Within r2SCAN meta-GGA, Sm4EuNi3C in Pmmn (remark: 4f moments left out) is found to have a maximum on-site magnetic moment of 7.30 Bohr magnetons, a magnetization of 0.00 T, a magnitude of the spin polarisation of the Fermi-level density of states of 0.00 % and a FM stabilisation energy against the most favourable competing order of -12 meV per magnetic atom. Within r2SCAN meta-GGA, Ta3AgSi in Pc is found to have a formation energy of -0.3 eV per atom. Within r2SCAN meta-GGA, Sc7Si3 in Pnma, #62 is found to have a V/N of 21 Å³/atom. Rh4FeCuLi2O9 in Cm, #8 was studied in r2SCAN+U, where its crystallographic density Dx equals 6.30 g cm⁻³ and its decomposition energy (negative if stable) equals 68 meV/atom. Within r2SCAN+rVV10, Sc3BiO6 in P212121, #19 is found to have a total magnetic moment per atom of 0.0 Bohr magnetons per atom. In3MoO6 in R3 was studied in HSEsol, where its V/N equals 12 Å³/atom. Cu3NiO4 in P-1 was studied in r2SCAN+U, where its formation energy equals -0.9 eV per atom. Within r2SCAN meta-GGA, CdAg2GeO4 in Pbcn, #60 is found to have a V/N of 13 Å³/atom. Within r2SCAN meta-GGA, MgZr2CN2 in P-3m1 is found to have a total magnetic moment per atom of 0.0 Bohr magnetons per atom. Within r2SCAN+rVV10, YCuAlP in P4/nmm is found to have a formation energy of -0.8 eV per atom. Within HSE06+D3, Sn2ScSbS6 in P-1, #2 is found to have a calculated bandgap of 0.3 eV. B1 LiCl was studied in r2SCAN+rVV10, where its formation energy equals -2.1 eV per atom. When LiCl (Fm-3m) is measured, the formation enthalpy is -408.5 kJ/mol (compiled standard enthalpy).